Computed values

Sc2IrO6 (P42/mnm), neutral Sc-on-Ir antisite, 36-atom cell, from the pure elements | r2SCAN+rVV10 | defect formation energy: -4.79 eV
CuHfSi2, thin (100)-oriented layer, thickness of about 7 Å, with substitution of the outermost Cu by Ni | HSE06 hybrid DFT | density of states within about 0.2 eV of the Fermi level: 0.315 states/eV per atom
Y3Au2Zn (P4/mmm), (110) surface, 12.6 Å film | r2SCAN meta-GGA | mean distance to the nearest neighbour: 3.010 Å | distance between the film's outermost nuclei: 10.20 Å | shortest distance between two atoms: 2.940 Å
AlNi4Hf2Mg(11-20) slab (P-3m1), slab thickness = 10.3 Å | HSEsol | density of states within about 0.2 eV of the Fermi level: 0.474 states/eV per atom
Mn8Co4SiGe3 (P-43m) | PET-OMat-S (machine-learned potential) | energy of formation: -0.25 eV per atom
Zn3MgS2Se2 (Pm) | evGW@r2SCAN | computed band gap: 3.66 eV
AlWTi2 (P4/mmm), point defect V_Al⁰, 32 atoms/cell | r2SCAN meta-GGA | density of states within about 0.4 eV of the Fermi level: 0.711 states/eV per atom
PtK2Sb2(100) slab (Cmcm), slab thickness = 13.8 Å | HISS | electron affinity: 2.16 eV
ordered Mg0.5Hg0.5Se(010) slab (Cm), slab thickness = 4.3 Å | DFT (PBEsol) | ionization potential: 5.86 eV
MgFe6Ge6 (P6/mmm) | DFT (PBEsol) | density of states within about 0.4 eV of the Fermi level: 0.807 states/eV per atom | spin polarisation near the Fermi level: -51.72 % | largest spin moment on one atom: 1.311 μB [experimental value: ordered moment 1.59 μB (for Fe, powder neutron diffraction)]
GaZnSc2 (P4/mmm), point defect Li_Ga, on 1 of 8 sublattice sites | DFT (PBEsol) | substitution energy: 1.42 eV
ordered ScAs0.5Sb0.5 (R-3m) | mTASK | density of states within about 0.4 eV of the Fermi level: 0.110 states/eV per atom
YHOSe (P21/m) | DFT (PBEsol) | energy of formation: -2.03 eV per atom
Ag2Cu3 (I4/mmm), (001) surface, 8.7 Å film | r2SCAN meta-GGA | mean distance to the nearest neighbour: 2.556 Å | distance between the film's outermost nuclei: 6.557 Å | shortest distance between two atoms: 2.472 Å
TcCaF6(001) slab (Fm-3m), slab thickness = 8.3 Å | HISS+SOC | computed band gap: 0.00 eV
Ta(311) slab (Im-3m), slab thickness = 6.4 Å | HSE12s | density of states within about 0.2 eV of the Fermi level: 0.943 states/eV per atom
CaC6(10-10) slab (R-3m), slab thickness = 3.7 Å | DFT (PBEsol) | work function: 4.57 eV
MgAgCuIn (F-43m), Zn substituting for In, 1 in 8 | PET-MAD-S 1.6 (machine-learned potential) | substitution energy: 0.00 eV
Ta2O5 (Cmmm), Se substituting for O (site 3 of 3), 1 in 30 | HSE06 hybrid DFT | lattice constant a: 3.815 Å | lattice constant b: 13.23 Å | lattice constant c: 3.820 Å | mean distance from the doped site to its 2 nearest neighbours: 2.566 Å | change in volume per atom: 0.329 %
SnCaBa (Pnma) | r2SCAN meta-GGA | volume: 38.1 Å³ per atom
PdWNb6(100) slab (I4/mmm), slab thickness = 4.6 Å | HSE06 hybrid DFT (remark: doubtful: it includes the strain energy of another functional's geometry) | surface energy: 2.43 J/m²
AgPt2Mo (P4/mmm) | r2SCAN meta-GGA | volume: 15.7 Å³ per atom
TiAlSiN(11-20) slab (P63mc), slab thickness = 5.7 Å | r2SCAN meta-GGA (remark: doubtful: the cells may differ in a second way, such as a distortion that only some of them made, so their differences needn't come from the stated change) | mean distance to the nearest neighbour: 2.052 Å | shortest distance between two atoms: 1.746 Å
CdNa6Ge2(010) slab (C2/m), slab thickness = 5.2 Å | HSE12s | computed band gap: 0.00 eV